GeMn₃ (P6₃/mmc, No. 194)
functional: r2SCAN meta-GGA
D(E) averaged from about 0.2 eV below to about 0.2 eV above EF: 0.720 states/eV per atom
degree of spin polarisation around EF: -28.55 %
maximum local spin moment: 3.581 μ_B
experimental value: ordered moment = 2.5 μB (for Mn, roughly, at 100 K, by neutron diffraction, on a powder)

BiGaS₆Sb₂ (R3m, No. 160)
functional: r2SCAN+D3(BJ)
theoretical VBM–CBM gap: 0.68 eV

At₆Br₃LaSc₂ (Cm, No. 8)
functional: r2SCAN+D3(BJ)
mass per unit volume: 6.087 g cm⁻³
nearest-neighbor distance averaged over all atoms: 2.898 Å
unit-cell edge length a: 7.320 Å
length of lattice vector b: 15.84 Å
c: 8.829 Å
lattice parameter β (conventional cell): 112.9 deg

Ba3Hg2Cd2As4 (P-3m1)
functional: GGA-PBEsol
lowest zone-center optical phonon frequency (negative if imaginary): 32.78 1/cm

NbS₈SnTaTi (P1̄, No. 2)
functional: r2SCAN+D3(BJ)
formation energy from the elements: -1.12 eV/atom

B₄TaV (P6/mmm, No. 191), lattice fixed to that of ScVB₄
functional: r2SCAN meta-GGA
D(E) averaged from about 0.2 eV below to about 0.2 eV above EF: 0.478 states/eV per atom

NiAlAs (F-43m)
functional: HSE06 hybrid DFT
D(E) averaged from about 0.2 eV below to about 0.2 eV above EF: 0.165 states/eV per atom
average Fermi velocity: 6.262 10⁵ m/s
shear modulus (VRH average): 46.98 GPa
VRH Young's modulus: 126.0 GPa
elastic modulus C11: 172.9 GPa
elastic modulus C12: 111.4 GPa

ScW2B4 (Immm)
functional: HSE06 hybrid DFT
formation energy from the elements: -0.68 eV/atom